Calculated properties

- thallium gadolinium iodide (Tl$_3$GdI$_6$) (space group C2): an estimate of Ce³⁺'s light (PBEsol ΔSCF and a learned potential's force constants) estimated ΔE$_{Stokes}$(Ce³⁺) 0.15 eV, estimated spectral width of each of the two luminescence bands of trivalent cerium at 300 K 146 meV
- ordered Hg$_{0.5}$Cd$_{0.5}$S(100) (space group I$\bar{4}$2d): r2SCAN+rVV10 E$_{surf}$ 0.5 J/m²
- Bi3O2Se3 (space group I4/mmm), interstitial Cl: r2SCAN+rVV10, against HSE06's band edges depth of the donor charge transition level from the CBM 0.19 eV, energy of the defect's acceptor level (E$_{VBM}$ = 0) 0.70 eV, deepest defect transition level, from the nearer of the VBM and CBM 0.19 eV
- Y7Te2 (space group Pnma): r2SCAN+rVV10 volumetric mass density 5.19 g/cm³, decomposition energy (negative if stable) 48 meV/atom, energy of cohesion 4.61 eV/atom, total DOS at the Fermi energy 0.51 per eV per atom
- Hf$_2$GeAs$_3$ (space group P$\bar{4}$m2): r²SCAN modulus of rigidity 56 GPa, elastic modulus 144 GPa
- Ca$_8$Y$_7$Bi$_8$TiSe$_{32}$ (space group C2/m): HSEsol volume per atom 28 Å^3/atom
- La3SiBr3 (space group I4132): r²SCAN modulus of rigidity 18 GPa, elastic modulus 45 GPa
- Zr$_2$Se$_2$S(10$\bar{1}$) (space group C2/m): r²SCAN vacuum work function 4.1 eV